Computed values

PET-OMat-S (machine-learned potential) predicts that Ge₅Si₂C (#35) (at 12 GPa) (remark: without LO-TO splitting) has an ω_max(Γ) of 669 cm-1.
DFT-PBEsol gives Sc₃ZrSb₂ (#115) a bulk modulus B of 86 GPa.
TPSS gives orthorhombic PbBr₂ (at 6 GPa) a computed lowest direct band-gap energy E_dir of 3.298 eV. In experiments on PbBr2 (Pnma) at ambient pressure, the band gap is 4.1 eV (8 K, two-photon excitation spectroscopy).
rev-vdW-DF2 gives Ag2CdSiS3Te (Cm) (remark: doubtful: it includes the strain energy of another functional's geometry) a formation energy per atom of -0.40 eV per atom.
vdW-DF2 predicts that GaAlSe2 (P-6m2) has an elastic stiffness constant C13 of 8.23 GPa, an elastic stiffness constant C33 of 27.30 GPa, an elastic stiffness constant C44 of 5.83 GPa and a polycrystalline Poisson's ratio ν (Hill average) of 0.261.
DFT-r2SCAN predicts that ZrAg2 (I4/mmm) (on the lattice of YAg2) (remark: doubtful) has a c-axis resistivity–mean free path product of 83.78 10⁻¹⁶ Ω m².
HISS+SOC gives chalcopyrite CuGaTe₂ (#122) (+3% uniaxial strain along [100]) a volume of 27.6 Å³/atom.
DFT-HSE06 gives Mo6ZnSi (Pm-3) a volume of 14.5 Å³/atom.